At the DFT-HSE06 level, the (001) surface of orthorhombic SrSnO3 (Pnma) (8.6 Å film) shows an ionization energy of 6.92 eV. When SrSnO3 (Pnma) is measured, the ionisation energy is 7.923 eV (film, 11 nm, in situ UPS).
According to DFT-r2SCAN, the (100) surface of CuZrF6 (C2/m) (8.6 Å film) has a surface energy of 0.69 J/m².
At the DFT-r2SCAN level, Zr replacing W in rhombohedral C5 Hf1 Nb3 W1 (R3m) (substituted fraction x = 1/4) shows a density of states within about 0.4 eV of the Fermi level of 0.284 states/eV per atom.
According to DFT-r2SCAN, the tetragonal Hf1 Mo1 Zn1 Zr1(110) surface (P4mm) (thickness t = 11.9 Å) has a mean distance to the nearest neighbour of 2.798 Å, a distance between the film's outermost nuclei of 9.613 Å and a shortest distance between two atoms of 2.739 Å.
According to DFT-PBEsol, tetragonal Cd2 Ge1 Te4 (I-42m) has a hole mass (harmonic mean over directions) of 0.214 m_e.
At the rev-vdW-DF2 level, the orthorhombic Ni2 Si1(010) surface (Pmmn) (thickness t = 3.8 Å) shows a density of states within about 0.2 eV of the Fermi level of 1.002 states/eV per atom.
At the HLE17 level, a thin film exposing the (100) face of Br5 P1 Rb2 (slab thickness of about 12 Å, surface indexed in the ordered cell) shows an electron affinity of 4.70 eV.
At the DFT-r2SCAN level, monoclinic C1 N4 O1 Zr6 (C2) shows a transverse speed of sound in a polycrystal of 4.521 km/s and an elastic Debye temperature of 647.6 K.
At the DFT-r2SCAN level, Ge4Si5C3 (P3m1) shows a density of states within about 0.4 eV of the Fermi level of 0.148 states/eV per atom.
At the vdW-DF-cx level, CsVN2 (Fd-3m) shows a shear modulus (Hill average) of 44.85 GPa, a Young's modulus (Hill average) of 118.7 GPa, a Poisson's ratio (Hill average) of 0.323, a longitudinal speed of sound in a polycrystal of 5.923 km/s, a transverse speed of sound in a polycrystal of 3.030 km/s and an elastic Debye temperature of 385.6 K.
According to DFT-r2SCAN, a neutral Al-on-Cu antisite defect (6-fold site) in trigonal Al1 Cu1 Lu1 (P31m) (27 atoms per supercell, pure elements as reference) (remark: doubtful) has a formation energy of 0.52 eV.
At the DFT-PBEsol level, the (11-20) surface of Sc2NS (P63/mmc) (5.0 Å film) shows a work function of 2.85 eV.
At the DFT-r2SCAN level, a neutral Rh vacancy in monoclinic O5 P1 Rh1 (C2/c) (28-atom host supercell) shows a density of states within about 0.4 eV of the Fermi level of 0.300 states/eV per atom, a spin polarisation near the Fermi level of -63.46 %, a net spin moment of the cell of 3 μB and a largest spin moment on one atom of 0.878 μB.
According to HSE06+SOC, Y replacing Mg in NiAs-type MgTe (P6_3/mmc) (substituted fraction x = 1/18) (remark: doubtful: the k-mesh, or the interpolation on it, may be too coarse) has a computed widest gap near the Fermi level of 0.971 eV. Experimentally, undoped MgTe (F-43m) has a band gap of 3.5 eV (quoted in the Experimental column of Table 1).
At the DFT-HSE06 level, the orthorhombic Al3 As2 P1(110) surface (Cmc2_1) (thickness t = 11.9 Å) shows a mean distance to the nearest neighbour of 2.370 Å, a distance between the film's outermost nuclei of 10.32 Å and a shortest distance between two atoms of 2.295 Å.
According to MVS, the monoclinic Ca3 N6 Y1 Zr2(010) surface (C2/m) (thickness t = 15.1 Å) has a computed band gap of 0.00 eV.